* Mn₂GaC (C2/m, No. 12): DFT-r2SCAN volume per atom 11 Å3/atom
* face-centered cubic Au: DFT (LDA) volume per atom 17 Å3/atom; vs experiment: volume = 16.88 Å³/atom (293 K, diffraction)
* B11 TiAg: TM volume per atom 17 Å3/atom; vs experiment: TiAg (P4/mmm): volume = 17.17 Å³/atom (diffraction)
* NaLiBe₂As₂ (P-3m1, No. 164): optB86b-vdW volume per atom 17 Å3/atom
* Y2HfAs3 (P-3m1): rev-vdW-DF2 volume per atom 23 Å3/atom
* cubic Laves phase ZrCo₂: DFT-r2SCAN volume per atom 13 Å3/atom; vs experiment: volume = 13.89 Å³/atom (diffraction)
* WVN (C2/m): SevenNet-0 (machine-learned potential) volume per atom 11 Å3/atom
* SrMgIn₂Zn₂ (P-3m1, No. 164): DFT-r2SCAN volume per atom 24 Å3/atom
* zincblende BP: DFT (LDA) volume per atom 11 Å3/atom; vs experiment: volume = 11.77 Å³/atom (diffraction)
* HfW₃S₆Te₂ (P3m1, No. 156): vdW-DF3-opt2 volume per atom 20 Å3/atom
* In₂GaTe₃ (P-3m1, No. 164), ε_biax = +1% in the (0001) plane: PET-MAD-S 1.6 (machine-learned potential) volume per atom 29 Å3/atom
* B1 InAs: rev-vdW-DF2 volume per atom 23 Å3/atom; vs experiment: InAs (F-43m): volume = 27.79 Å³/atom (diffraction)